Formula	Symmetry	Case	Theory	Remark	Calculated direct band gap [eV]	experimental value
skutterudite CoAs3	-	structure from r2SCAN relaxation	r²SCAN0	-	1.48	band gap 0.25 eV (thermal gap, approximate)
cubic BaZrO3	Pm-3m, cubic	-	r²SCAN+D3	-	3.97	smallest direct gap 5.3 eV (cubic perovskite, Γ-Γ)
CdCl2-type NiCl2	R-3m	-	r²SCAN+U+rVV10	-	3.32	band gap 4.7 eV
B1 PbSe	-	-	HSE06 hybrid DFT	-	0.77	smallest direct gap 0.29 eV (rocksalt, 300 K)
alpha-MgH2	P42/mnm	on the r2SCAN structure	r²SCAN0	-	6.96	-
Cs2 Hg3 I8	Cm, monoclinic	-	r²SCAN+D4	-	2.09	-
Cl1 F6 Na3 Sn2	R-3c, rhombohedral	-	B3LYP	-	5.03	-
marcasite-type RuAs2	Pnnm	on the r2SCAN structure	QSGW with the vertex	-	1.18	-
Ag5 I1 O6	R-3c, rhombohedral	structure from r2SCAN relaxation	B3LYP	-	1.54	band gap 1.4 eV (optical)
Al1 Ca1 N3 Si1	Cc, monoclinic	-	r²SCAN+rVV10	-	3.81	Al1 Ca1 N3 Si1 (alloy, Cmc21): band gap 5.0 eV
NdScO3	Pnma	-	vdW-DF3-opt2	4f levels left out	4.35	NdScO3 (Pnma): optical gap 5.52 eV (extrapolated as a direct edge, at an unstated temperature, by spectroscopic ellipsometry, on a film)
As1 Se3 Tl3	R3m, rhombohedral	-	optB88-vdW	-	0.66	band gap 1.3 eV